Simulation summary

| formula | symmetry | case | theory | V/N [Å3/atom] | experimental value |
|---|---|---|---|---|---|
| rhenium diboride | P6_3/mmc | - | OFR2 | 9 | - |
| Ni5Fe | P2/m | - | MACE-MPA-0 (machine-learned potential) | 11 | - |
| GeSi2 | P-3m1 | biaxially strained by +3% in the (0001) plane | Tersoff (force field) | 22 | - |
| AlGaIn2N4 | Pm | - | DFT-PBEsol | 13 | - |
| Rb2PbSb2 | Ibam | - | DFT (r2SCAN) | 45 | - |
| AlGaAsSb | Pmm2 | biaxially strained by -1% in the (001) plane | DFT (r2SCAN) | 26 | - |
| FrRuF6 | R-3 | - | hybrid DFT (HSE06) | 20 | - |
| Li6TePo2 | Immm | - | DFT-PBEsol | 24 | - |
| TiSi2-type titanium digermanide | - | - | SCAN | 16 | volume 15.97 Å³/atom (diffraction) |
| Ti4CN3 | R-3m | - | DFT (r2SCAN) | 10 | - |
| InAl3NP3 | Cm | - | PBE0 | 19 | - |
| yttrium indate | Cm | - | DFT-PBEsol | 13 | YInO3 (P63cm): volume 13.86 Å³/atom (diffraction) |
| elemental ruthenium | - | ε_[1-100] = +2%, uniaxial | DFT (r2SCAN) | 14 | unstrained Ru (P63/mmc): volume 13.57 Å³/atom (diffraction) |
| zirconium titanate | C2 | biaxially strained by -3% in the (001) plane | DFT (r2SCAN) | 13 | - |
| NiTiSi4 | R-3m | ε_[11-20] = +1.5%, uniaxial | DFT (r2SCAN) | 15 | - |
| InWTi2 | P4/mmm | - | optB86b-vdW | 17 | - |
| InAl4Sb5 | I-4m2 | -2.4% biaxial strain in the (001) plane | DFT (r2SCAN) | 30 | - |
| NiPtO4 | C2/m | - | r2SCAN+D3(BJ) | 11 | - |
| MoTiN | P4/nmm | - | DFT (r2SCAN) | 12 | - |
| La2O2Te | P-3m1 | - | TM | 22 | La2O2Te (I4/mmm): volume 22.13 Å³/atom (diffraction) |
| TiGeSi2O8 | Immm | biaxially strained by -0.8% in the (001) plane | DFT-PBEsol | 9 | - |
| In2Y2Se5S | Cm | - | r2SCAN+D3(BJ) | 28 | - |
| LiSbTe2 | R-3m | - | DFT-PBEsol | 27 | - |
| Al2LaBaGe2 | P-3m1 | - | PET-OMat-S (machine-learned potential) | 26 | - |
| BaZrAs2O8 | P-3 | - | hybrid DFT (HSE06) | 16 | - |
| HfSn3S8 | R-3m | - | DFT (r2SCAN) | 24 | - |
| Al6Ni4NbTa | I4/mmm | - | DFT-PBEsol | 13 | - |
| TiGeO4 | C2/m | - | rigid-ion Morse (force field) | 11 | - |
| Al5CuTi | P4/mmm | - | OFR2 | 16 | - |
| Cd2PbS2Te | I-4m2 | - | r2SCAN+rVV10 | 31 | - |
| PtTe | Cmcm | - | r2SCAN+SOC | 22 | PtTe (P63/mmc): volume 19.93 Å³/atom (diffraction) |
| AlInB2P4 | Pmm2 | - | DFT (r2SCAN) | 17 | - |